First-principles data

ScSnGeSbS5 [P3m1] / rVV10 / cell volume per atom: 23.2 Å3/atom
ordered Ba0.25Ca0.25Sr0.5ZrO3 [Imm2] / MACE-MPA-0 (machine-learned potential) / cell volume per atom: 15.0 Å3/atom
InSn [I-4m2] / DFT (PBE) / cell volume per atom: 28.3 Å3/atom
Na2GeO3 (sodium metagermanate) [Cmc2_1] / SevenNet-l3i5 (machine-learned potential) / cell volume per atom: 14.4 Å3/atom; vs observed: volume 13.78 Å³/atom (diffraction)
Al3Ni [Pm-3m] / DFT (PBE) / cell volume per atom: 14.2 Å3/atom
PbSnSeTe [R3m] / DFT (PBE) / cell volume per atom: 31.4 Å3/atom
Pd3NiGe2Si2 [Pm] / DFT (PBEsol) / cell volume per atom: 14.6 Å3/atom
In3Ga2AlAs6 [P3m1] / PET-MAD-S 1.6 (machine-learned potential) / cell volume per atom: 25.6 Å3/atom
Ga6P2NAs3 [P31m] / r2SCAN meta-GGA / cell volume per atom: 19.6 Å3/atom
GaBAs2 [P-4m2] / MACE-MPA-0 (machine-learned potential) / cell volume per atom: 18.5 Å3/atom
GaN (gallium mononitride) [R-3m] / r2SCAN meta-GGA / cell volume per atom: 11.9 Å3/atom; vs observed: GaN (P63mc): volume 11.52 Å³/atom (diffraction)
PbSeO3 (lead(II) selenite) [P2_1/m] / r2SCAN meta-GGA / cell volume per atom: 16.0 Å3/atom; vs observed: volume 15.93 Å³/atom (diffraction)